Computed values

Crystal & Symmetry & System & expt. & Functional & Remark & Formation energy from the elements [eV atom⁻¹] \\
\hline
tetragonal InBP2 & P-4m2 & - & - & PET-MAD-S 1.6 (machine-learned potential) & - & -0.08 \\
TiVO4 & Pc & - & - & PBEsol & - & -2.78 \\
hexagonal InSbS2 & P-6m2 & - & - & PET-MAD-S 1.6 (machine-learned potential) & - & -0.05 \\
orthorhombic PdNiGe2 & Pmn2_1 & - & - & PET-OMat-S (machine-learned potential) & - & -0.33 \\
tetragonal HfSnO4 & P-4m2 & - & - & PW91 & doubtful: it includes the strain energy of another functional's geometry & -2.51 \\
rhombohedral NiAg & R-3m & - & - & PBEsol & - & 0.27 \\
rhombohedral EuBi2Al2O7 & R32 & - & - & PBE+U & - & -2.63 \\
cubic NaAgO & F-43m & - & - & PBE & - & -0.49 \\
Cd4HgS5 & P3m1 & P3m1 order with 20% unlike pairs & - & PBEsol & - & -0.53 \\
cubic perovskite lead(II) titanate & - & - & PbTiO3 (P4mm): formation enthalpy = -1191 kJ/mol, or -2.468 eV/atom (single crystal, 298 K, Knudsen effusion mass spectrometry with DSC heat capacities) & PBEsol & - & -2.38 \\
Li2NbSe2 & P-4m2 & - & - & LDA & - & -0.60 \\
trigonal Ga3B3N4P2 & P3m1 & - & - & rev-vdW-DF2 & - & 0.15 \\
tetragonal KLaZr2O6 & P4/mmm & - & - & SevenNet-l3i5 (machine-learned potential) & - & -3.13 \\
B1 lead monoselenide & - & input structure in space group R3m & formation enthalpy = -103 kJ/mol (cubic) & r2SCAN+rVV10+SOC & - & -0.57 \\
trigonal FeIr3Ni2Si3 & P3m1 & - & - & MACE-MPA-0 (machine-learned potential) & - & -0.24 \\
Cu2SSe & P3m1 & - & - & PET-OMat-S (machine-learned potential) & - & -0.17 \\
tetragonal CoFePt6 & I4/mmm & - & - & MACE-MPA-0 (machine-learned potential) & - & -0.13 \\
Pb2ZrTiO6 & Pmm2 & started as Pmm2 & - & PBEsol & - & -2.48 \\
PbAsSe & - & sheet & - & PBEsol & - & 0.12 \\
rhombohedral BiSbTe3 & R3m & - & - & MS2 & doubtful: it includes the strain energy of another functional's geometry & -0.16 \\
rhombohedral ordered Cs0.5Li0.5TaO3 & R3m & - & - & MACE-MPA-0 (machine-learned potential) & - & -2.64 \\
InGaS2 & P-3m1 & - & - & PBE+D3(BJ) & - & -0.62 \\
orthorhombic HfNb5Ti4Si6 & Amm2 & - & - & SevenNet-l3i5 (machine-learned potential) & - & -0.76 \\
NaCsClI & P4/mmm & - & - & PBEsol & - & -1.58 \\